DFT results

Formula  Symmetry  Theory  Result  measured
Sr2CdP2  Cmc21  hybrid DFT (HSE06)  computed minimum vertical gap between the valence and conduction bands 1.66 eV  -
barium telluride BaTe3  P-42_1m  hybrid DFT (HSE06)  computed minimum vertical gap between the valence and conduction bands 1.59 eV; computed band gap with SOC 1.40 eV  -
Cu2HgSiTe2S2  C2  hybrid DFT (HSE06)  computed minimum vertical gap between the valence and conduction bands 1.01 eV  -
Zn2GeTe4  I-42m  hybrid DFT (HSE06)  computed minimum vertical gap between the valence and conduction bands 1.62 eV  -
K2Si4O9  P-1  hybrid DFT (HSE06)  computed minimum vertical gap between the valence and conduction bands 6.36 eV  -
calcium platinum oxide Ca2Pt3O8  R-3m  hybrid DFT (HSE06)  computed minimum vertical gap between the valence and conduction bands 3.08 eV  -
scandium indium selenide ScInSe2  R-3m  hybrid DFT (HSE06)  computed minimum vertical gap between the valence and conduction bands 1.61 eV; computed band gap with SOC 0.51 eV; density 5.15 g/cm³; E_hull (compound itself excluded from the hull) 42 meV atom⁻¹  -
calcium tantalum oxide Ca2Ta2O7  Fd-3m  hybrid DFT (HSE06)  computed minimum vertical gap between the valence and conduction bands 3.78 eV; computed band gap with SOC 3.74 eV  -
SrAg2SiS4  I-42m  hybrid DFT (HSE06)  computed minimum vertical gap between the valence and conduction bands 2.34 eV; computed band gap with SOC 1.73 eV  band gap = 2.08 eV (tetragonal Ag2BaGeS4 type, powder, diffuse reflectance)
AlPO4  P2_1  hybrid DFT (HSE06)  computed minimum vertical gap between the valence and conduction bands 7.36 eV; density 2.11 g/cm³; E_hull (compound itself excluded from the hull) -101 meV atom⁻¹  AlPO4 (phase not stated): density = 2618 kg/m³ (single crystal)
strontium tungsten oxide Sr3WO6  P2_1/c  r²SCANh  computed minimum vertical gap between the valence and conduction bands 4.55 eV; density 6.15 g/cm³; E_hull (compound itself excluded from the hull) 6 meV atom⁻¹  -
Na2Te4O9  P-1  hybrid DFT (HSE06)  computed minimum vertical gap between the valence and conduction bands 4.38 eV; computed band gap with SOC 4.20 eV  -